HSE run on RbF, (001) film, about 11 Å thick finished: calculated E_gap = 6.36 eV
GGA-PBE run on Mg-Au-Al compound MgAu2Al (space group P6_3/mmc) finished: cell parameter a = 4.412 Å, unit cell dimension c = 8.713 Å, theoretical density = 10.06 g/cc, mean distance to the closest neighbouring atom = 2.723 Å, minimum nearest-neighbour distance = 2.658 Å
r²SCAN run on InGaPAs (space group Cm), Si incorporated on the P sublattice (next to 3 Ga and 1 In), 1 in 8 finished: calculated width of the largest electronic gap close to E_F = 0.378 eV, calculated energy separation between the highest filled and lowest empty states = 0.000 eV
SevenNet-l3i5 (machine-learned potential) run on aluminium nitride, 2D sheet finished: mean in-plane stiffness (2D Young's modulus) = 113.7 N/m
GGA-PBE run on ordered Ta0.5Nb0.5Co2 (space group F-43m) finished: mean density of states in a window of roughly ±0.4 eV centred on E_F = 1.456 states/eV per atom
PET-OMAD-S (machine-learned potential) run on Ag-Cd compound Ag3Cd (space group P6_3/mmc), neutral missing Cd atom, 24-atom cell, Ag-rich finished: E_form = 1.11 eV
PBE+D3(BJ) run on (100) ordered AgI0.5Br0.5 surface (space group P4/nmm), 6.4 Å film finished: E_vac − E_VBM = 5.34 eV
PET-OMAD-S+D3(BJ) (machine-learned potential) run on MgCd2ZnSe4 (space group I-4), Al substituting for Mg, 1 in 4 finished: energy of substitution = 1.03 eV
PET-OMat-S (machine-learned potential) run on cobalt nickel silicide (CoNi2Si6) (space group P-3m1), (10-10) surface plane, 13.2 Å film finished: surface energy γ = 1.47 J/m2
r²SCAN+D3(BJ) run on Sn2S2SeTe (space group Cm) (remark: doubtful: it includes the strain energy of another functional's geometry) finished: ΔE_f = -0.36 eV/atom
GGA-PBEsol run on (100) Si2CGe surface (space group Pmn2_1), 8.4 Å film finished: E_vac − E_VBM = 4.88 eV
GGA-PBE run on Eu-Co-Al compound EuCo2Al9 (space group P6/mmm), neutral N at an interstitial site, 24-atom cell finished: net magnetic moment of the simulation cell (spin only) = 13.59 μ_B, largest local magnetic moment (spin contribution) = 6.516 μ_B
PBE0 run on GaBN2 (space group P3m1) finished: calculated E_gap = 5.53 eV
TPSS run on (100) lithium tetraselenophosphate surface (space group I-42m), 14.9 Å film finished: electron affinity χ = 3.94 eV
LDA run on Cu-Zr-Zn compound Cu3ZrZn2 (space group P-3m1) (remark: doubtful: it includes the strain energy of another functional's geometry) finished: ΔE_f = -0.14 eV/atom
GGA-PBE run on In4Ga4As7P (space group Pm) finished: ΔE_f = -0.28 eV/atom
r²SCAN run on macedonite (lead(II) titanate) finished: average volume per atom = 12.9 Å³ per atom; vs experiment: volume 12.63 Å³/atom (diffraction)
LDA run on hafnium platinum silicide (HfPtSi2) (space group Pmc2_1), (010) surface plane, 20.4 Å film finished: mean density of states in a window of roughly ±0.2 eV centred on E_F = 0.536 states/eV per atom
MEAM (force field) run on Co-Ni-Al compound CoNiAl2 (space group P2_1), (100) surface plane, 4.6 Å film finished: surface energy γ = 1.54 J/m2
GGA-PBEsol run on ordered Hf0.75Zr0.25O2 (space group P1) finished: direction-averaged hole mass m_h (harmonic mean) = 1.946 mₑ, G_H = 111.3 GPa, aggregate Young's modulus Y (VRH) = 285.4 GPa, ω_max(Γ) of the simulation cell = 722.6 1/cm, formation energy referenced to the Pca21 phases of ZrO2 and HfO2 = 0.178 meV/atom, Poisson's ratio (Hill) = 0.282
r²SCAN run on (110) γ-magnesium silver antimonide surface, 11.4 Å film finished: electron work function = 4.17 eV
optB86b-vdW run on TiWSi4 (space group F222), (110) surface, 6.0 Å film finished: mean density of states in a window of roughly ±0.2 eV centred on E_F = 0.623 states/eV per atom
GGA-PBE run on scandium indium aluminum oxide (Sc2InAlO6) (space group R3) finished: cell parameter a = 5.268 Å, unit cell dimension c = 14.17 Å
PBE0@PBE run on (11-20) AlBAs2 surface (space group R3m), 3.7 Å film finished: electron affinity χ = 3.35 eV
GGA-PBE run on Co-Ag-Sn compound CoAgSn2 (space group Pmn2_1), (010) surface plane, 6.9 Å film finished: mean distance to the closest neighbouring atom = 2.656 Å, film thickness measured between the outermost atomic centers = 6.519 Å, minimum nearest-neighbour distance = 2.589 Å
GGA-PBE run on (001) CrB-type niobium monoboride surface (space group Cmcm), 4.7 Å film finished: mean density of states in a window of roughly ±0.2 eV centred on E_F = 0.384 states/eV per atom
r²SCAN run on Nb3WO8 (space group C2/m) finished: cell parameter a = 9.915 Å, lattice parameter b = 5.662 Å, unit cell dimension c = 4.951 Å, theoretical density = 7.055 g/cc, mean distance to the closest neighbouring atom = 1.996 Å, cell angle beta (conventional cell) = 90.20 deg
LDA run on SnSSe (space group C2/m), sheet, 3 layers finished: electron affinity χ = 5.56 eV
HSE run on ordered Cd0.5Zn0.5O (space group P3m1), N incorporated on the O sublattice (site 2 of 8), 12.5% N finished: calculated energy separation between the highest filled and lowest empty states = 0.000 eV
optB88-vdW run on KRbMg4As2S2 (space group C222) (remark: doubtful) finished: direction-averaged hole mass m_h (harmonic mean) = 2.106 mₑ
GGA-PBEsol run on (11-20) Ba2Ag2CS surface (space group P-6m2), 4.3 Å film finished: surface energy γ = 0.46 J/m2
rev-vdW-DF2 run on HfZrSSe2Te, 2D sheet (remark: doubtful) finished: electron affinity χ = 4.98 eV